Calculated properties

C1 Cr3 N3 Ta1 [No. 156], uniaxial strain ε = +1.6% along [0001] by PBEsol => cell length a 2.750 Å, length of lattice vector c 10.73 Å, mass density 9.239 g/cm³, ⟨dNN⟩ 2.044 Å, minimum distance from N to its nearest neighbors 2.017 Å, maximum distance from N to its first-shell neighbors 2.200 Å
Ga2NP [P3m1], -1.5% biaxial strain in the (0001) plane by PBEsol => cell length a 3.461 Å, length of lattice vector c 17.49 Å, mass density 5.064 g/cm³, ⟨dNN⟩ 2.080 Å, minimum distance from P to its nearest neighbors 2.234 Å, maximum distance from P to its first-shell neighbors 2.364 Å
LiNbO₂ (lithium niobite) [No. 194], +2% biaxial strain parallel to (0001) by PBEsol => cell length a 2.949 Å, length of lattice vector c 10.32 Å, mass density 5.633 g/cm³, ⟨dNN⟩ 2.133 Å, minimum distance from Li to its nearest neighbors 2.131 Å, maximum distance from Li to its first-shell neighbors 2.131 Å [expt.: unstrained LiNbO2 (P63/mmc): a = 2.921, c = 10.459 Å (diffraction)]
Re1 Se8 W3 [No. 187], at p = 4.5 GPa by PBE+D3(BJ) => cell length a 3.219 Å, length of lattice vector c 24.60 Å, mass density 10.30 g/cm³, ⟨dNN⟩ 2.517 Å, minimum distance from Se to its nearest neighbors 2.516 Å, maximum distance from Se to its first-shell neighbors 2.518 Å